DFT results

Formula & Space group & Case & Theory & Remark & Result & lab value \\
\hline
Ca2AlNbO6 & Fm-3m & - & r2SCAN+D3(BJ)-ATM & - & effective mass of electrons 0.86 m_e & - \\
PtNiCuAl$_{3}$ & #99 & - & optB88-vdW & - & V/N 13.5 A^3/atom & - \\
FeSbO$_{4}$ & #65 & - & PBEsol & doubtful: it relaxed to a cell whose proportions differ from the given one's by over 8% & magnetic moment 0.75 μ_B/atom & - \\
InGa$_{2}$Al$_{2}$As$_{5}$ & #119 & - & r²SCAN & - & effective mass of electrons 0.08 m_e & - \\
CsRhTe$_{2}$ & #166 & - & PBEsol & - & enthalpy of formation -0.61 eV per atom & - \\
ordered Mg$_{0.2}$Hg$_{0.8}$Te & #160 & - & MS1 & - & V/N 34.5 A^3/atom & - \\
MgZrIrCo & F-43m & +3% biaxial strain in the (110) plane & HSE12 & - & softest optical mode frequency at q = 0 (negative if unstable) 168.2 1/cm & - \\
Na2La4Ta2S11O & P1 & - & r²SCAN & without LO-TO splitting & highest-frequency Γ mode without LO–TO splitting 663 1/cm & - \\
In$_{5}$GaAsPSb$_{4}$ & #8 & - & HISS+SOC & - & computed bandgap energy 0.29 eV & - \\
BaPt2As & I-42d & - & OFR2 & - & V/N 27.1 A^3/atom & - \\
Al$_{4}$SiGe$_{3}$P$_{4}$ & #8 & biaxial ε$_{∥}$ = -2%, (001) plane & DD-r2SCANH & - & computed bandgap energy 1.25 eV & - \\
NiPtAl$_{2}$ & #123 & - & optPBE-vdW & - & computed bandgap energy 0.00 eV & - \\
Sr$_{2}$YAgSe$_{4}$ & #10 & - & TASK & - & effective mass of electrons 0.49 m_e & - \\
VWRhNi & #47 & - & HSE06 & - & polycrystalline transverse sound velocity 3.181 km/s; Debye temperature from elastic constants 449.7 K & - \\
WNi4 & R-3m & - & AM05 & - & V/N 11.7 A^3/atom & WNi4 (I4/m): volume 11.67 Å³/atom (diffraction) \\
Li$_{2}$BaAsP & #107 & - & LAK & doubtful: it includes the strain energy of another functional's geometry & enthalpy of formation -0.93 eV per atom & - \\